Calculated properties

With r2SCAN+rVV10, we obtain for a neutral Fe-on-Al antisite in MnFeAl2 (Fm-3m) (32-atom cell) a density of states within about 0.4 eV of the Fermi level of 0.618 states/eV per atom, a spin polarisation near the Fermi level of -44.07 % and a largest spin moment on one atom of 3.432 μB. Calculations on tetragonal Ta₃W₄ (I4/mmm) with r2SCAN+SOC yield a theoretical band gap of 0.00 eV. Calculations on monoclinic TaNbMoP₃ (Cm) with hybrid DFT (HSE06) (remark: doubtful: it includes the strain energy of another functional's geometry) yield a formation energy of -0.98 eV per atom. With revTPSS, we obtain for hexagonal TaTiPtAl₃ (P6₃mc) a theoretical band gap of 0.00 eV. With DFT (r2SCAN), we obtain for the point defect Bi_In in monoclinic MnCo₂InN (P2/m) (1 out of 6) (remark: not the ground state) a density of states within about 0.4 eV of the Fermi level of 0.508 states/eV per atom, a spin polarisation near the Fermi level of -48.02 %, a net spin moment of the cell of 31.59 μB and a largest spin moment on one atom of 3.107 μB. With DFT (LDA), we obtain for monoclinic Rb₂P₂MnS₆ (P2₁/c) a net magnetic moment of 0.45 μB per atom. With DFT (PBEsol), we obtain for a neutral Mn vacancy (site 1 of 2) in SrMnBi2 (C2) (32-atom cell) a mean outward shift of the defect site's first shell of neighbours of -0.206 Å and a largest shift of a host atom of 0.272 Å. With MACE-MPA-0 (machine-learned potential), we obtain for the point defect Ge_Si in rhombohedral Rh₄NiSi₂ (R3̄m) (1 out of 8) a substitution energy of 0.90 eV. Calculations on the (1 1 0) face of orthorhombic Ga (Cmcm) (t_film = 15.7 Å) with MACE-MPA-0 (machine-learned potential) yield a surface energy of 0.45 J/m². Experimentally, Ga (Cmce) has a mean surface energy of 0.77 J/m² (293 K). Calculations on the point defect Sb_Bi in rhombohedral MoBiF₆ (R3̄) (1 out of 4) with DFT (r2SCAN) yield a lattice constant a of 5.376 Å, a lattice constant c of 15.41 Å, a mean distance from the doped site to its 6 nearest neighbours of 2.209 Å and a change in volume per atom of -0.964 %. With DFT (PBEsol), we obtain for monoclinic Li₂ZrO₃ a volume of 10.0 Å³ per atom. With DFT (r2SCAN), we obtain for tetragonal Sc₄FeCo₃ (I4/mmm) a lattice constant a of 4.380 Å and a lattice constant c of 12.38 Å. Calculations on the point defect Bi_Te in monoclinic Cu₂CdSiS₂Te₂ (C2) (1 out of 8) with DFT (LDA) (remark: doubtful: it includes the strain energy of another functional's geometry) yield a substitution energy of 1.34 eV. Calculations on the (110) surface of PdTl2F6 (Fm-3m) (6.0 Å film) with hybrid DFT (HSE06) yield a surface energy of 0.09 J/m². Calculations on the point defect Cd_Mn in hexagonal Mn₃Fe₂Si₃ (P6₃/mcm) (1 out of 12) with DFT (LDA) yield a density of states within about 0.4 eV of the Fermi level of 1.098 states/eV per atom, a spin polarisation near the Fermi level of -6.86 %, a net spin moment of the cell of 12.41 μB and a largest spin moment on one atom of 2.293 μB. With DFT (PBEsol), we obtain for ZrTi3Mn2 (P4/mmm) a volume of 14.9 Å³ per atom. Calculations on a (010) film of AgAuCuSn (about 9 Å thick (on the ordered crystal's own axes), with Pd for the outermost Ag) with DFT (r2SCAN) (remark: doubtful) yield a density of states within about 0.2 eV of the Fermi level of 0.348 states/eV per atom. Calculations on the point defect Mo_Ta⁰ in orthorhombic TaW₄Mo₃ (Pmmm) (supercell size: 32 atoms) with DFT (r2SCAN) yield a density of states within about 0.4 eV of the Fermi level of 0.428 states/eV per atom. With DFT (r2SCAN), we obtain for the (112̄0) face of rhombohedral MgPb₂Sn₂S₅ (R3m) (t_film = 6.0 Å) a surface energy of 0.44 J/m². With DFT (PBEsol), we obtain for the point defect Ca_Hf (15-fold site) in hexagonal Hf₅Si₃ (P6₃/mcm) (1 out of 20) a substitution energy of 1.33 eV. Calculations on orthorhombic ordered Ba₀.₅Sr₀.₅BF₅ (Imm2) with PET-MAD-S 1.6 (machine-learned potential) yield a volume of 13.0 Å³ per atom. With PET-OMat-S (machine-learned potential), we obtain for the point defect Al_Zn (site 4 of 4) in triclinic Ir₃Zn₇ (P1̄) (1 out of 21) a substitution energy of -0.61 eV. Calculations on the point defect V_S⁰ (next to 1 La, 2 Na and 3 Sr) in monoclinic NaSr₂LaS₄ (P2/m) (supercell size: 32 atoms) with DFT (r2SCAN) (remark: doubtful: the moment doesn't fit the electron count, so bands are partly filled on this k-mesh) yield a net spin moment of the cell of 1.043 μB and a largest spin moment on one atom of 0.054 μB. With EAM (force field), we obtain for Pt a volume of 15.7 Å³ per atom. In the lab, it shows a volume of 15.09 Å³/atom (diffraction). Calculations on ZnGa2SnN4 (Pmm2) with M06-SX yield a theoretical band gap of 1.45 eV. Calculations on the (0 1 0) face of monoclinic In₅N₂AsSb₂ (Cm) (t_film = 4.0 Å) with DFT (PBEsol) yield a surface energy of 0.38 J/m². Calculations on the point defect Ca_Sn in A15 Ta₃Sn (1 out of 8) with DFT (PBEsol) yield a substitution energy of 3.59 eV. Calculations on the (101) surface of Nb5Cr4Fe (P4/mmm) (9.0 Å film) with r2SCAN+rVV10 yield a net magnetic moment of 0.70 μB per atom. Calculations on the (010) surface of MgZn4O5 (Immm) (6.4 Å film) with DFT (PBEsol) yield an electron affinity of 3.87 eV. In experiments on Zn0.8Mg0.2O (P63mc), the electron affinity is 3.7 eV (film, UPS and UV-vis Tauc gap). Calculations on the point defect Mg_Sb in orthorhombic Rb₂SbF₅ (Cmcm) (1 out of 4) with DFT (r2SCAN) yield a theoretical widest gap near the Fermi level of 3.898 eV and a theoretical gap between filled and empty levels of 1.089 eV. Calculations on the point defect Cd_Nb in Cr3Si-type Nb₃Al (1 out of 24) with r2SCAN+SOC yield a density of states within about 0.4 eV of the Fermi level of 0.962 states/eV per atom. With DFT (r2SCAN), we obtain for Cl substituting for O (next to 1 Co, 1 Cu and 2 Ni) in CuCoNiO4 (Imma) (1 in 16) (remark: doubtful: the cells may be in different spin or electronic states, so their differences needn't come from the stated change) a largest spin moment on one atom of 1.196 μB.